Simulation summary

* monoclinic HgTl2SnI4 (space group C2/m, #12): MACE-MPA-0 (machine-learned potential) bulk modulus K 9 GPa
* anatase titania: PBEsol atomic volume 11 Å^3/atom; vs experiment: volume = 11.36 Å³/atom (diffraction)
* cubic BaRaCaSeO6 (space group F-43m, #216), in the BaRaCaTeO6 lattice: PBEsol calculated min. direct gap 1.728 eV
* tetragonal ZnAlBO4 (space group I-4, #82): SevenNet-0 (machine-learned potential) wavenumber of the lowest-lying optical phonon at the Brillouin zone centre (negative if imaginary) 174.7 cm^-1
* tetragonal MgCd3Te4 (space group P-4m2, #115), in the MgZn3Te4 lattice: PBEsol+U calculated band gap 1.5 eV
* trigonal CaRhO6I (space group P312, #149), in the BaRhO6I lattice: r2SCAN average high-frequency dielectric constant 4.421, n∞ (orientational average) 2.103
* tetragonal AlSF (space group P4/nmm, #129): GAM atomic volume 15 Å^3/atom
* Ge3N2 (space group R-3m): PBEsol (remark: without LO-TO splitting) top zone-centre optical mode 515 cm^-1
* tetragonal ZrIn2Al (space group I4/mmm, #139): PBEsol (remark: without LO-TO splitting) top zone-centre optical mode 275 cm^-1
* SbAsP2 (space group Cm): optB88-vdW density of states N(E) averaged over approximately EF ± 0.4 eV 0.158 states/eV per atom, formation energy referenced to the P-3m1 phases of AsP and SbP 7.455 meV/atom
* monoclinic Ga2CrN3 (space group C2/m, #12): PBEsol bulk modulus K 246 GPa
* rock salt gallium(III) nitride, biaxial ε∥ = +3%, (110) plane: GFN1-xTB (tight binding) wavenumber of the lowest-lying optical phonon at the Brillouin zone centre (negative if imaginary) -124.7 cm^-1
* Mo2PtNi (space group Pmmm): PBEsol+DMFT largest local d moment surviving at long times in the paramagnet 0.149 μB, maximum instantaneous local moment of a d shell 1.764 μB, quasiparticle mass enhancement factor m*/mb 1.277
* cubic ZnSn2 (space group Fm-3m, #225): r2SCAN (remark: doubtful: the k-mesh, or the interpolation on it, may be too coarse) density of states N(E) averaged over approximately EF ± 0.2 eV 0.153 states/eV per atom, average vF 6.944 10⁵ m/s
* orthorhombic B5N2P2As (space group Imm2, #44): mBJ electron effective mass m* 0.37 m_e
* orthorhombic Ba3MgO4 (space group Cmmm, #65): r2SCAN wavenumber of the lowest-lying optical phonon at the Brillouin zone centre (negative if imaginary) -197.1 cm^-1, average high-frequency dielectric constant 3.903, n∞ (orientational average) 1.976
* rhombohedral Pb2BiNbO6 (space group R3, #146): r2SCAN+rVV10 calculated min. direct gap 2.811 eV
* rhombohedral BeCd4Se5 (space group R3m, #160): PET-MAD-S 1.6 (machine-learned potential) wavenumber of the lowest-lying optical phonon at the Brillouin zone centre (negative if imaginary) 26.17 cm^-1
* orthorhombic PtAl3 (space group Pmmn, #59): r2SCAN atomic volume 15 Å^3/atom
* tetragonal FePd2Cu (space group P4/mmm, #123), under uniaxial strain of +0.75% in the [001] direction: MACE-MPA-0 (machine-learned potential) strain energy per atom 0.203 meV/atom, uniaxial stress (tension positive) 0.625 GPa
* monoclinic LaAuS2 (space group P21/m, #11): PBEsol average high-frequency dielectric constant 6.373, n∞ (orientational average) 2.525
* monoclinic Co2Fe3 (space group C2/m, #12), biaxial ε∥ = +1.2%, (001) plane: PBEsol atomic volume 11 Å^3/atom
* cubic PdSn2 (space group Fm-3m, #225): PET-OMAD-S (machine-learned potential) Poisson's ratio from the Hill-averaged bulk and shear moduli 0.422, aggregate compressional wave velocity VP 3.530 km s⁻¹, isotropic aggregate VS 1.294 km s⁻¹, Debye temperature ΘD from the average sound velocity 155.4 K; vs experiment: PdSn2 (tetragonal, I41/acd): Debye temperature = 172.2 K (calorimetric, low-temperature heat capacity)
* rhombohedral Nb3V3Ir2 (space group R32, #155): r2SCAN+SOC atomic volume 15 Å^3/atom